First-principles data

When the Ca(Sr) defect in SrP₄ (P1̄, No. 2) (1 in 6) is calculated with DFT (PBEsol), the substitution energy is -0.06 eV. We ran hybrid DFT (HSE06) on the (11-20) surface of CuTiGe (P63mc) (4.1 Å film) and found that its near-Fermi-level density of states (DOS, window half-width ≈ 0.2 eV) is 0.503 states/eV per atom. We ran PET-OMat-S (machine-learned potential) on ScNbCo2 (P4/mmm) (remark: without LO-TO splitting) and found that its highest phonon wavenumber at q = 0 (without LO–TO splitting) is 267 1/cm. When Ta₅Sb₄ (I4/m, No. 87) is calculated with DFT (r2SCAN), the near-Fermi-level density of states (DOS, window half-width ≈ 0.2 eV) is 0.386 states/eV per atom. We ran r2SCAN+D3(BJ) on a two-dimensional structure of Mo₃W₂S₅Se₅ (Cm, No. 8) (1 layer) (remark: doubtful) and found that its electron affinity is 4.10 eV. We ran SG4 on the V(Se) (q = 0) defect (next to 3 Mo) in MoNbS₂Se₂ (Imm2, No. 44) (24-atom cell, from the pure elements) (remark: doubtful: it includes the strain energy of another functional's geometry) and found that its defect formation enthalpy ΔHf is 3.28 eV. We ran DFT (r2SCAN) on Ti3Cu4Si4 (Immm) and found that its density is 5.687 g/cm³, its avg. NN distance rNN is 2.399 angstrom, its lattice parameter a is 3.762 angstrom, its length of lattice vector b is 6.324 angstrom, its length of lattice vector c is 12.52 angstrom and its average bond length from Ti to its 6 closest atoms is 2.717 angstrom. We ran vdW-DF3-opt1 on GaCuV₂ (P2₁/m, No. 11) (remark: doubtful: it includes the strain energy of another functional's geometry) and found that its formation energy from the elements is -0.10 eV atom⁻¹. We ran DFT (PBEsol) on a (100)-oriented NiIr₂Ca₂ surface (Immm, No. 71) (10.8 Å film) and found that its vacuum work function is 3.43 eV. When the Sb(Mg) defect in MgBa₂H₆ (Fm3̄m, No. 225) (1 in 8) is calculated with r2SCAN+D3(BJ)-ATM, the net spin magnetic moment per cell is 1 μ_B and the maximum spin magnetic moment on a single atom is 0.073 μ_B. When BiSnNi (R3̄m, No. 166) is calculated with DFT (PBEsol), the mean atomic volume is 22.4 Å3/atom. We ran PBEsol+D3 on chalcopyrite CuGaSe2 (I-42d) and found that its mean atomic volume is 21.5 Å3/atom. Experimentally, it has a volume of 21.76 Å³/atom (293 K, diffraction). When a (110)-oriented MoTa surface (I4/mmm, No. 139) (8.0 Å film) is calculated with r2SCAN+SOC, the vacuum work function is 3.95 eV. We ran r2SCAN+rVV10 on Ta₆C₅ (C2/m, No. 12) and found that its formation energy from the elements is -0.77 eV atom⁻¹. We ran rVV10 on a two-dimensional structure of SnGa₂I₆ (R3, No. 146) (2 layers) and found that its ionization energy is 5.96 eV. We ran DFT (PBEsol) on Sc2Ni6B (Fm-3m) (remark: doubtful: the cell is unstable against strain in DFT) and found that its C11 is 238.8 GPa, its C12 is 150.7 GPa and its C44 is -21.14 GPa. When the V(Y) (q = 0) defect (site 1 of 2) in AgY₂NaSe₄ (P2/m, No. 10) (32-atom cell) is calculated with DFT (LDA) (remark: doubtful), the net spin magnetic moment per cell is 0.125 μ_B and the maximum spin magnetic moment on a single atom is 0.010 μ_B. We ran hybrid DFT (HSE06) on a (111)-oriented IrCa₆Sr₂ surface (Fm3̄m, No. 225) (6.5 Å film) (remark: doubtful) and found that its near-Fermi-level density of states (DOS, window half-width ≈ 0.2 eV) is 0.678 states/eV per atom. When BiInCsH (P3m1, No. 156) is calculated with DFT (PBEsol) (remark: without LO-TO splitting), the highest phonon wavenumber at q = 0 (without LO–TO splitting) is 1378 1/cm. When the C(B) defect (3-fold site) in Fe₂UB₆ (Immm, No. 71) (1 in 18) is calculated with DFT (r2SCAN) (remark: doubtful: it includes the strain energy of another functional's geometry), the substitution energy is 1.39 eV. When Ta substituting for Zr (next to 4 Al, 4 Pd and 4 Zr) in Zr3Pd2Al (P4/mmm) (1 in 12) is calculated with vdW-DF3-opt2 (remark: doubtful: it includes the strain energy of another functional's geometry), the substitution energy is 0.80 eV. When La2TaNbO8 (C2) is calculated with hybrid DFT (HSE06), the average bond length from La to its 8 closest atoms is 2.504 angstrom. When the Ru(Nb) defect in fergusonite lanthanum niobate (C2/c, No. 15) (1 in 4) is calculated with DFT (LDA) (remark: doubtful: it includes the strain energy of another functional's geometry), the substitution energy is 7.69 eV. When a thin film exposing the (001) face of NbTa₄C₅ (about 9 Å thick, with V for the outermost Ta) is calculated with HISS, the vacuum work function is 4.09 eV. We ran DFT (r2SCAN) on a (112̄0)-oriented Bi₂SbTe surface (R3̄m, No. 166) (13.8 Å film) (remark: doubtful: it includes the strain energy of another functional's geometry) and found that its E_surf is 0.21 J m⁻². We ran DFT (r2SCAN) on AlPt₂Y (P6₃/mmc, No. 194) and found that its near-Fermi-level density of states (DOS, window half-width ≈ 0.2 eV) is 0.496 states/eV per atom. We ran DFT (r2SCAN) on the Co(Cu) defect (site 1 of 2) in BiCu₃S₄ (I4̄2m, No. 121) (8.33% Co) and found that its near-Fermi-level density of states (DOS, window half-width ≈ 0.4 eV) is 0.548 states/eV per atom. When a two-dimensional structure of magnesium tungstate (C2/c, No. 15) (2 layers) is calculated with vdW-DF-cx, the CBM effective mass is 2.23 mₑ. We ran MACE-MPA-0+D3(BJ) (machine-learned potential) on a (010)-oriented HgBa₂O₂Br₂ surface (C2/m, No. 12) (6.4 Å film) and found that its E_surf is 0.59 J m⁻². We ran DFT (PBEsol) on the (110) surface of Ba2CaTeO6 (Fm-3m) (5.9 Å film) and found that its E_surf is 1.09 J m⁻². We ran hybrid DFT (HSE06) on the Ge(Sn) (q = 0) defect (next to 1 Si and 3 Sn) in Sn₃Ge₇Si₂ (P3m1, No. 156) (36-atom cell, from the pure elements) (remark: doubtful: it includes the strain energy of another functional's geometry) and found that its defect formation enthalpy ΔHf is -0.49 eV. When RuWV₄ (P4/mmm, No. 123) is calculated with DFT (PBEsol), the formation energy from the elements is -0.22 eV atom⁻¹.